When CsF4H5I2O6 in No. 14 is calculated with DFT (r2SCAN), the volume per atom is 13.8 A^3/atom. Measurements on it find a volume of 13.66 Å³/atom (296 K, diffraction).
When FeNi3Pt4 in No. 139 is calculated with DFT (r2SCAN), the volume per atom is 13.3 A^3/atom.
When AsCaCsO4 in No. 11 is calculated with DFT (r2SCAN), the volume per atom is 18.6 A^3/atom.
We ran DFT (r2SCAN) on Li4O5Os in No. 87 and found that its volume per atom is 8.6 A^3/atom.
When Fe2HgI8K in No. 2 is calculated with r2SCAN+U+rVV10, the volume per atom is 38.8 A^3/atom.
We ran r2SCAN+rVV10 on Bi2PrRb3S6 in No. 12 and found that its volume per atom is 28.8 A^3/atom.
We ran DFT (r2SCAN) on Al7Ni2Y3 in No. 166 and found that its volume per atom is 17.9 A^3/atom.
When AcNa2SmTe4 in No. 10 is calculated with r2SCAN+rVV10, the volume per atom is 34.2 A^3/atom.
We ran DFT (r2SCAN) on Ga9Ni4Sc11 in No. 65 and found that its volume per atom is 17.4 A^3/atom.
We ran DFT (r2SCAN) on AgCa6Cu2 in No. 71 and found that its volume per atom is 29.5 A^3/atom.
When CuLaMg3 in No. 11 is calculated with DFT (r2SCAN), the volume per atom is 23.6 A^3/atom.
When In2Rh2Zr in No. 164 is calculated with DFT (r2SCAN), the volume per atom is 19.5 A^3/atom.